{"formula": "La₄N₂S₃", "sg": "C2/c", "xc": "DFT (r2SCAN)", "unit-cell edge length a [angstrom]": 13.00, "b [angstrom]": 10.13, "unit-cell parameter c [angstrom]": 6.499, "mass density [g cm⁻³]": 5.277, "mean nearest-neighbor separation [angstrom]": 2.559, "∠(a, c) of the conventional cell [degrees]": 90.67}
{"formula": "Sc3As2S", "sg": "Immm", "case": "at 20 GPa", "xc": "DFT (r2SCAN)", "electronic DOS in a window of about ±0.2 eV centered on the Fermi energy [states/eV per atom]": 0.243}
{"formula": "LaCo₂Sn₂B", "sg": "P4/mmm", "xc": "DFT (PBEsol)", "remark": "doubtful: it relaxed to a cell whose proportions differ from the given one's by over 8%", "elastic tensor component C13 [GPa]": 76.65, "elastic tensor component C33 [GPa]": 177.2, "elastic tensor component C44 [GPa]": 75.92, "largest on-site spin moment [Bohr magnetons]": 0.639, "ν_H": 0.283, "longitudinal sound speed in the polycrystalline material [km/s]": 4.987}
{"formula": "AsP", "sg": "P3̄m1", "xc": "r²SCAN+D4", "electronic DOS in a window of about ±0.2 eV centered on the Fermi energy [states/eV per atom]": 0.074}
{"formula": "ordered HgS₀.₇₅Te₀.₂₅", "sg": "Pmn2₁", "xc": "SOGGA", "volume [Å3/atom]": 27.2}
{"formula": "In₅AlP₄Sb₂", "sg": "P3m1", "xc": "DFT (PBEsol)", "volume [Å3/atom]": 27.3}
{"formula": "Zr2Ti3Al", "sg": "R-3m", "xc": "hybrid DFT (HSE06)", "electronic DOS in a window of about ±0.2 eV centered on the Fermi energy [states/eV per atom]": 1.203}
{"formula": "AuGaTe₂", "sg": "I4̄2d", "xc": "DFT (r2SCAN)", "volume [Å3/atom]": 30.1}
{"formula": "IrRhZnGa", "sg": "F-43m", "case": "+1.5% biaxial strain in the (110) plane", "xc": "hybrid DFT (HSE06)", "calculated electronic band gap [eV]": 0.00}
{"formula": "TiNiSi₄", "sg": "R3̄m", "xc": "PET-OMat-S (machine-learned potential)", "bulk modulus B_0 [GPa]": 122}
{"formula": "K₂Tl₃InBr₆", "sg": "C2", "case": "+1.5% (001) biaxial strain, out-of-plane dimension fixed", "xc": "DFT (PBEsol)", "E_strain [meV atom⁻¹]": 1.922, "⟨σ_∥⟩ (tension positive) [GPa]": 0.567}
{"formula": "Sr2CuO4", "sg": "I4/mmm", "xc": "PET-MAD-S 1.6 (machine-learned potential)", "volume [Å3/atom]": 13.0}
{"formula": "I₈BrCl₃", "sg": "P1", "xc": "rVV10", "mass density [g cm⁻³]": 4.399, "mean nearest-neighbor separation [angstrom]": 2.715, "unit-cell edge length a [angstrom]": 5.179, "b [angstrom]": 6.971, "unit-cell parameter c [angstrom]": 12.84, "mean nearest-neighbour (NN) distance of bromine for a coordination number of 2 [angstrom]": 2.767}
{"formula": "CaZrN2", "sg": "R-3m", "xc": "SevenNet-0 (machine-learned potential)", "volume [Å3/atom]": 13.5}
{"formula": "Cd₂AgZn", "sg": "P4mm", "case": "using the Au₂AgZn cell parameters", "xc": "vdW-DF2", "electronic DOS in a window of about ±0.2 eV centered on the Fermi energy [states/eV per atom]": 0.330}
{"formula": "Na₃WO₃F₃", "sg": "R3", "xc": "DFT (PBEsol)", "bulk modulus B_0 [GPa]": 47}
{"formula": "GeO2", "sg": "Ibam", "xc": "r²SCAN+D3(BJ)", "calculated E_g (direct) [eV]": 4.142, "experimental value": "GeO2 (rutile, P42/mnm): band gap = 4.68 eV (10 K, optical absorption)"}
{"formula": "Ti₅Pt", "sg": "Cmmm", "xc": "hybrid DFT (HSE06)", "lowest optical phonon frequency at Γ (imaginary shown as negative) [1/cm]": 70.88}
{"formula": "HfVC", "sg": "Fmmm", "xc": "DFT (r2SCAN)", "volume [Å3/atom]": 12.3}
{"formula": "RbCrTeS", "sg": "Cm", "xc": "WC", "largest on-site spin moment [Bohr magnetons]": 3.104}
{"formula": "GaAl2As3", "sg": "I-4m2", "case": "+2% uniaxial strain along [001], other dimensions held", "xc": "hybrid DFT (HSE06)", "calculated E_g (direct) [eV]": 2.029}
{"formula": "Mo₃In", "sg": "Cmmm", "xc": "PET-OMat-S (machine-learned potential)", "remark": "without LO-TO splitting", "highest-frequency Γ mode without LO–TO splitting [1/cm]": 237}
{"formula": "LaBr₂I", "sg": "R3̄m", "xc": "r²SCAN+D3(BJ)", "lowest optical phonon frequency at Γ (imaginary shown as negative) [1/cm]": 35.23}
{"formula": "TiNbO4", "sg": "I-4m2", "case": "-2% uniaxial strain along [001]", "xc": "DFT (PBEsol)", "electronic DOS in a window of about ±0.2 eV centered on the Fermi energy [states/eV per atom]": 0.614, "spin polarization near E_F [%]": 38.10, "largest on-site spin moment [Bohr magnetons]": 0.284, "E_strain [meV atom⁻¹]": 1.286, "uniaxial normal stress (compression negative) [GPa]": -1.408}
{"formula": "ordered Sr₀.₂₅Ca₀.₇₅S", "sg": "P4/mmm", "case": "uniaxially strained by +0.75% along [110]", "xc": "DFT (r2SCAN)", "calculated electronic band gap [eV]": 2.83}
{"formula": "α-ThSi2-type LaSi2", "sg": "I41/amd", "xc": "DFT (PBEsol)", "remark": "without LO-TO splitting", "highest-frequency Γ mode without LO–TO splitting [1/cm]": 413}
{"formula": "Nb₂Ru₃Sn₂", "sg": "R3m", "xc": "DFT (PBEsol)", "volume [Å3/atom]": 17.2}
{"formula": "Be₂C₃", "sg": "Pnnm", "case": "uniaxially strained by +2.4% along [010]", "xc": "hybrid DFT (HSE06)", "calculated E_g (direct) [eV]": 3.032}
{"formula": "Rh₂Cu₃", "sg": "I4/mmm", "case": "external pressure of 16 GPa", "xc": "optB88-vdW", "electronic DOS in a window of about ±0.2 eV centered on the Fermi energy [states/eV per atom]": 1.339, "largest on-site spin moment [Bohr magnetons]": 0.014}
{"formula": "HfV₃N₄", "sg": "Pmm2", "xc": "MACE-MPA-0 (machine-learned potential)", "E_form [eV/atom]": -1.17}
{"formula": "La₂PtGa", "sg": "P4/mmm", "xc": "hybrid DFT (HSE06)", "average electron speed at the Fermi level [10⁵ m/s]": 4.771}
{"formula": "LaPd₂PtAuAg", "sg": "Cm", "xc": "DFT (PBEsol)", "calculated electronic band gap [eV]": 0.00}